Formula, Symmetry, Case, Functional, Remark, Result, measured
Sr3LiPd3, Cmcm, -, HSE06, -, density of states within about 0.4 eV of the Fermi level 0.351 states/eV per atom, -
PdAu2In, P3m1, -, MACE-MPA-0 (machine-learned potential), -, volume 18.7 Å³ per atom, -
Ir2 Np1 Si2, P4/nmm, "ε_[001] = +0.75%, uniaxial", r2SCAN+SOC, not the ground state, "density of states within about 0.2 eV of the Fermi level 0.618 states/eV per atom; largest spin moment on one atom 3.321 μB; largest orbital moment on one atom, in size 2.298 μB", -
C1 Si2 Sn9, P3m1, "ε_[1-100] = -0.8%, uniaxial", PBEsol, -, computed band gap 0.00 eV, -
Pb3Sn3S4Se2, P3m1, -1% uniaxial strain along [11-20], r2SCAN, -, "uniaxial stress, positive in tension -0.506 GPa", -
RuPb2, P4/mmm, -, OFR2, -, density of states within about 0.2 eV of the Fermi level 0.539 states/eV per atom; mean Fermi velocity 4.142 10⁵ m/s, -
MnCoIn, I4mm, -, PBEsol, doubtful, magnetocrystalline anisotropy (positive for an easy axis) 0.047 meV/atom; magnetocrystalline anisotropy per volume (positive for an easy axis) 0.523 MJ/m³, -
Ge6 S3 Se4 Sn1, Cm, -, PBEsol, -, density 5.316 g/cm³; mean distance to the nearest neighbour 2.601 Å; lattice constant a 17.28 Å; lattice constant b 3.896 Å; lattice constant c 9.586 Å; β of the conventional cell 110.7 °, -
Ba1 Ca3 S4, P4/mmm, -, HSE06+BSE, -, refractive index at 589 nm with excitons 2.438, -
Ti3NiS6, R-3, +1.5% uniaxial strain along [1-100], PET-OMAD-S (machine-learned potential), -, volume 16.1 Å³ per atom, unstrained Ti3NiS6 (R-3): volume = 16.95 Å³/atom (diffraction)
C2H4As4, Cc, -, TM, doubtful, hole mass (harmonic mean over directions) 1.269 m_e, -
As4 Be2 Ge1 Sn1, I-4, -, MACE-MPA-0 (machine-learned potential), -, volume 21.5 Å³ per atom, -
hexagonal GaTe, P63/mmc, 8 GPa, r2SCAN+D3(BJ), -, lattice constant a 3.884 Å; lattice constant c 15.62 Å; density 6.422 g/cm³; mean distance to the nearest neighbour 2.463 Å; shortest distance from Te to its first shell of neighbours 2.584 Å; longest distance from Te to its first shell of neighbours 2.584 Å, "GaTe (GaS type, P63/mmc) at ambient pressure: a = 4.06, c = 16.96 Å; GaTe (monoclinic, C2/m) at ambient pressure: density = 5.44 g/cm³"
Hf4 O4 S3 Te1, I4mm, I4mm atomic arrangement with 43% mixed pairs, HSE06+D3, -, lattice constant a 4.867 Å; lattice constant c 16.83 Å; density 8.347 g/cm³; mean distance to the nearest neighbour 2.344 Å, -
Al1 W1 Zr2, P4/mmm, -, SCAN, -, density of states within about 0.2 eV of the Fermi level 0.529 states/eV per atom; mean Fermi velocity 4.569 10⁵ m/s, -
C2 Mg1 N2 Se2, P21/c, 4.5 GPa, HSE12s, -, computed smallest direct gap 3.695 eV, -
S4 Sn3 Zn1, R-3m, -, PBEsol, -, density of states within about 0.2 eV of the Fermi level 0.090 states/eV per atom, -
U2NiZnSn2, P-6m2, +2% biaxial strain in the (0001) plane, WC, -, density of states within about 0.2 eV of the Fermi level 1.293 states/eV per atom; spin polarisation near the Fermi level 27.33 %; largest spin moment on one atom 2.055 μB, -
C4H8N2S2, C2/c, -, evGW0@PBEsol, -, computed band gap 6.06 eV, -
Cu1 O1 P1 Th1, P4/nmm, biaxially strained by -2% in the (110) plane, PBEsol, -, "density of states within about 0.2 eV of the Fermi level 0.057 states/eV per atom; energy relative to the unstrained cell 10.68 meV/atom; mean in-plane stress, positive in tension -5.618 GPa", -
Br1 Cl1 Cs1 Na1 O8, R3m, -, GW (G₀W₀@PBEsol), -, onset of strong absorption (10 per μm) 8.869 eV; reflectance at 589 nm 4.526 %; refractive index at 589 nm 1.540; extinction coefficient at 589 nm 0.000; refractive index at 193 nm 1.644; extinction coefficient at 193 nm 0.000, -
Mo1 O6 Ti1 Zr1, Cm, -, r2SCAN, -, net moment 0.22 μB per atom, -
As1 Ga4 In3 Sb6, Cm, -, PET-OMat-S (machine-learned potential), -, lowest optical phonon at the zone centre (negative if imaginary) 33.47 cm⁻¹, -
Cu1 Pd1, R-3m, -, RPA@r2SCAN, -, energy of formation -0.13 eV per atom, Cu1 Pd1 (Pm-3m): formation enthalpy = -25.3 kJ/mol